Computed values

monoclinic zirconium triselenide (P2_1/m) was studied in rVV10, where its volume equals 24.9 Å^3/atom. When it is measured, the volume is 23.89 Å³/atom (diffraction).

tetragonal Re2Al intermetallic (I4/mmm) was studied in PET-OMat (a learned potential that was trained on PBE), at its own relaxed structure and not DFT's, where its volume equals 14.5 Å^3/atom.

Within r²SCAN, at 300 K with vibrations, NaMgF3 (Pnma) is found to have a volume of 11.4 Å^3/atom. As measured, NaMgF3 (Pnma) has a volume of 11.28 Å³/atom (diffraction).

Within LAK, layered perovskite lanthanum dititanate (P2_1) is found to have a volume of 13.1 Å^3/atom. Experiment gives La2Ti2O7 (P21) a volume of 12.65 Å³/atom (diffraction).

hexagonal rhenium carbide (Re2C) (P6_3/mmc) was studied in PBE+D3, where its volume equals 11.5 Å^3/atom.

Within revTPSS, wolframite indium tantalate (P2/c) is found to have a volume of 12.2 Å^3/atom. As measured, it has a volume of 11.98 Å³/atom (diffraction).

orthorhombic barium samarium indium selenide (Ba2SmInSe5) (Cmc2_1) was studied in LAK, where its volume equals 32.1 Å^3/atom. As measured, it has a volume of 29.67 Å³/atom (153 K, diffraction).

Within rVV10, rocksalt zirconium nitride (Fm-3m) is found to have a volume of 12.4 Å^3/atom. Experiment gives it a volume of 11.99 Å³/atom (diffraction).

Within r²SCAN-L, alpha-GeSe (Pnma) is found to have a volume of 24.7 Å^3/atom. Measurements on GeSe (Pnma) find a volume of 22.91 Å³/atom (diffraction).

orthorhombic ZnGeN2 (Pna21) was studied in r²SCAN, where its volume equals 11.3 Å^3/atom. Experimentally, it has a volume of 11.40 Å³/atom (diffraction).

Within GGA-PBEsol, tetragonal vanadium germanide (V5Ge3) (I4/mcm) is found to have a volume of 13.4 Å^3/atom. As measured, V5Ge3 (P63/mcm) has a volume of 14.23 Å³/atom (diffraction).

Within HSE06+D3, 1T-hafnium ditelluride is found to have a volume of 28.2 Å^3/atom.

Within RPBE, Tl4CdI6 (P4/mnc) (remark: it relaxed far from the starting structure) is found to have a volume of 50.1 Å^3/atom. In the lab, it shows a volume of 37.16 Å³/atom (293 K, diffraction).

YbAl2 (Fd-3m) was studied in B3LYP, where its volume equals 21.6 Å^3/atom.

Ba6Ge25 clathrate was studied in GGA-PBE, where its volume equals 26.1 Å^3/atom.

Within revPBE, B2 ruthenium aluminide is found to have a volume of 13.7 Å^3/atom. As measured, it has a volume of 13.39 Å³/atom (diffraction).

Within revPBE, delta-AuSn (P63/mmc) is found to have a volume of 24.4 Å^3/atom. Measurements on it find a volume of 22.35 Å³/atom (diffraction).

Within RPBE, C15 ZrCo2 (Fd-3m) is found to have a volume of 14.1 Å^3/atom. In the lab, ZrCo2 (Fd-3m) shows a volume of 13.89 Å³/atom (diffraction).

Within GGA-PBEsol, CsTa3O6(SeO3)2 (P-3m1) is found to have a volume of 15.8 Å^3/atom. Experimentally, CsTa3O6(SeO3)2 (P-3m1) has a volume of 15.47 Å³/atom (293 K, diffraction).

manganese aluminate spinel (Fd-3m) was studied in vdW-DF3-opt2, where its volume equals 9.9 Å^3/atom.

Within AM05, SnGeS3 (P21/c) is found to have a volume of 27.5 Å^3/atom. In experiments on it, the volume is 24.47 Å³/atom (diffraction).

orthorhombic cesium silver fluoride (Cs2AgF4) (Cmce) was studied in HSE, where its volume equals 22.2 Å^3/atom. In the lab, Cs2AgF4 (I4/mmm) shows a volume of 21.27 Å³/atom (diffraction).

cubic thallium chloride (Pm-3m) was studied in PET-MAD (a learned potential that was trained on r²SCAN), at its own relaxed structure and not DFT's, where its volume equals 28.2 Å^3/atom. In experiments on TlCl (Pm-3m), the volume is 29.68 Å³/atom (diffraction).

Within optB88-vdW, chalcopyrite zinc germanium arsenide is found to have a volume of 23.3 Å^3/atom. Measurements on it find a volume of 22.40 Å³/atom (diffraction).